When MgCdS2 (Pna21) is calculated with HSE06, the calculated band gap is 3.3 eV.

When the (001) surface of ScIrGa2 (P21/m) (14.4 Å film) is calculated with PBEsol, the calculated band gap is 0.0 eV.

When SiGeC3 (Cm, no. 8) is calculated with GLLB-SC, the calculated band gap is 0.8 eV.

We ran rev-vdW-DF2 on a free-standing 2D crystal of CrSiTe3 (R-3, no. 148) (1 layer) and found that its calculated band gap is 0.4 eV. Experiment gives bulk CrSiTe3 (layered rhombohedral R-3) a band gap of 0.4 eV (single crystal, 300 K, UV-visible absorption).

We ran r2SCAN on a (101) slab of intermetallic VNi (P4/nmm, no. 129) (10.3 Å film) and found that its calculated band gap is 0.0 eV.

When the (110) surface of MgY2Sc (P4mm) (9.9 Å film) is calculated with SCAN+rVV10, the calculated band gap is 0.0 eV.

We ran r2SCAN on a (010) slab of Ga2SSeTe (Cc, no. 9) (13.7 Å film) and found that its calculated band gap is 1.2 eV.

We ran PBEsol on the (100) surface of GaAlAsSb (Pmm2) (10.5 Å film) and found that its calculated band gap is 0.4 eV.

When a (101) slab of intermetallic AuCuIn4 (P4/mmm, no. 123) (7.4 Å film) is calculated with r2SCAN, the calculated band gap is 0.0 eV.

We ran HSE06 on a (10-10) slab of intermetallic CoPt2 (P-62m, no. 189) (6.3 Å film) and found that its calculated band gap is 0.0 eV.

When intermetallic La2Rh3Hg (R-3m, no. 166) is calculated with HSE06, the calculated band gap is 0.0 eV.

When the (0001) surface of Fe4Co3 (R-3m) (5.7 Å film) is calculated with HSEsol, the calculated band gap is 0.0 eV.